Computed values

| compound | symmetry | experiment | method | remark | computed E_gap [eV] |
|---|---|---|---|---|---|
| CaPuO₂(SeO₃)₂ | P-1, no. 2 | - | HSE06 | - | 2.50 |
| BiMo2O7(O3) | P21/m | - | HSE06 | - | 3.20 |
| Tl₂BeI₄ | P2₁, no. 4 | - | r²SCAN+rVV10 | - | 3.21 |
| Ta₁₁W | Cmmm, no. 65 | - | r2SCAN | - | 0.00 |
| KCuO | I4/mmm, no. 139 | - | HSE06 | - | 2.90 |
| KGaMo2O8 | C2/c | - | HSE06 | - | 5.38 |
| RbK4I4Br | I4/m | - | HSE06 | - | 5.01 |
| NaBi3O2(AsO4)2 | P1 | - | HSE06 | - | 4.04 |
| MgHgCl₂ | R-3m, no. 166 | - | HSE06 | - | 2.00 |
| Sc₆Ag₅Al | Cmmm, no. 65 | - | r2SCAN | - | 0.00 |
| Ra₃SrBi₂O₉ | P-3m1, no. 164 | - | r2SCAN | - | 0.48 |
| PdSe₂Cl₆ | C2/c, no. 15 | - | r²SCAN+rVV10 | - | 1.74 |
| RbBa₂Mg₂F₉ | R3m, no. 160 | - | HSE06 | - | 9.47 |
| SiO2 | Pmma | SiO2 (amorphous, fused silica): band gap = 9.0 eV (298 K) | HSE06 | - | 7.20 |
| Sc₃Zr₃TaN₈ | R-3m, no. 166 | - | HSE06 | - | 0.00 |
| SrGdAuSe₃ | Cmcm, no. 63 | - | HSE06 | - | 1.96 |
| KTlCu2Cl6 | R-3 | - | HSE06 | - | 1.25 |
| barium neodymium niobate | C2/m, no. 12 | Ba2NdNbO6 (C2/m): band gap = 3.9 eV (nanostructure, UV-visible absorption) | HSE06 | 4f levels left out | 4.56 |
| HgAl₂Po₄ | I-4, no. 82 | - | HSE06 | - | 0.87 |
| Sc₃PTe | P2₁/m, no. 11 | - | r2SCAN | - | 0.00 |
| Tl₂CdUS₄ | P2/m, no. 10 | - | HSE06 | - | 2.05 |
| KTlCr₂O₈ | P-3, no. 147 | - | r2SCAN | - | 2.42 |
| Ba2Fe2OSe2F2 | I4/mmm | - | HSE06 | - | 3.09 |
| C₁₈H₁₂Cl₂N₂O | P-1, no. 2 | - | r²SCAN+rVV10 | - | 2.42 |